Calculated properties

Bi2S2BrI (Pmm2)
functional: r²SCAN+D4
lowest zone-center optical phonon frequency (negative if imaginary): -26.18 cm-1
one-third of the trace of the high-frequency dielectric tensor: 8.562
orientationally averaged refractive index in the long-wavelength limit: 2.926

HfPdAgCd (F-43m)
functional: HSE06
lowest zone-center optical phonon frequency (negative if imaginary): 93.74 cm-1

Li2BaCaAs2 (P-3m1)
functional: vdW-DF3-opt2
Hill-averaged shear modulus GH: 33.10 GPa
VRH Young's modulus: 79.12 GPa
c11: 94.27 GPa
c12: 18.00 GPa
c13: 25.53 GPa

HfNbZnIn (P4mm)
functional: HSE03
cell volume per atom: 18.7 Å³/atom

LuAu4Sn (P6/mmm)
functional: HSE06
remark: doubtful: the k-mesh, or the interpolation on it, may be too coarse
DOS within ~0.2 eV of EF: 0.320 states/eV per atom

MgZn2WN4 (I-42m)
functional: B1WC
calculated Eg^dir: 3.523 eV

TaSi4C5 (P3m1)
functional: MACE-MPA-0 (machine-learned potential)
bulk modulus K: 198 GPa

Zr3VP4 (P3m1)
functional: HSE06
lowest zone-center optical phonon frequency (negative if imaginary): 116.3 cm-1

Pd2CuAu (P4/mmm)
functional: r2SCAN
remark: without LO-TO splitting
highest phonon wavenumber at q = 0 (without LO–TO splitting): 227 cm-1

Ti3Sn (Pm-3m), +1.6% biaxial strain in the (001) plane
functional: PET-OMat-S (machine-learned potential)
remark: without LO-TO splitting
highest phonon wavenumber at q = 0 (without LO–TO splitting): 244 cm-1

NbWMo4 (Cmmm)
functional: r2SCAN
a-axis length: 4.492 Å
b: 9.538 Å
lattice constant c: 4.485 Å
ρ: 11.42 g/cm³
average nearest-neighbour interatomic distance: 2.740 Å

ZrNi6Al (P4/mmm)
functional: rMS-RPBEl
DOS within ~0.2 eV of EF: 0.713 states/eV per atom

Cs3SO4H (P-43m)
functional: SevenNet-0 (machine-learned potential)
cell volume per atom: 25.1 Å³/atom

BaSrMgIn (F-43m)
functional: PBEsol
c44: 24.48 GPa
direction-averaged Drude plasma frequency: 3.711 eV
orientation-averaged ρλ product: 16.28 10⁻¹⁶ Ω m²
isotropic Poisson ratio (VRH): 0.246
polycrystalline longitudinal sound velocity: 3.197 km/s
S-wave velocity of the polycrystalline material: 1.855 km/s

α-cristobalite SiO2 (P41212), +2% uniaxial strain along [001]
functional: PBEsol
remark: without LO-TO splitting
highest phonon wavenumber at q = 0 (without LO–TO splitting): 1187 cm-1
measured: unstrained SiO2 (P41212): highest zone-centre phonon 1196 cm⁻¹ (powder, infrared spectroscopy)

VIrCo (P6_3/mmc)
functional: SevenNet-0 (machine-learned potential)
heat of formation: -0.32 eV atom⁻¹

KAsF4 (C2), +1.5% isotropic strain within the (001) plane
functional: PBEsol
cell volume per atom: 17.6 Å³/atom

AuCu5Sn2 (I4/mmm)
functional: MACE-MPA-0 (machine-learned potential)
remark: without LO-TO splitting
highest phonon wavenumber at q = 0 (without LO–TO splitting): 189 cm-1

VPt4 (I4/m)
functional: PBEsol
lowest zone-center optical phonon frequency (negative if imaginary): 104.9 cm-1

Ca2C3 (Pnnm)
functional: MACE-MPA-0+D3(BJ) (machine-learned potential)
cell volume per atom: 16.3 Å³/atom

Sr2MnSnO6 (I4/m)
functional: PBEsol
cell volume per atom: 12.0 Å³/atom

PbSiO3 (Pm-3m), -4.5% isotropic strain within the (001) plane
functional: r2SCAN
remark: doubtful: two programs disagree under PBEsol
optical birefringence (extraordinary minus ordinary): -0.048
measured: unstrained PbSiO3 (alamosite, P2/c): size of the birefringence 0.021 (single crystal, at 589 nm)

BaLuAgSe3 (Cmcm)
functional: r²SCAN+D3(BJ)
heat of formation: -1.76 eV atom⁻¹

Cs2KNa3H4F2 (C2)
functional: M06-2X
calculated electronic band gap: 5.50 eV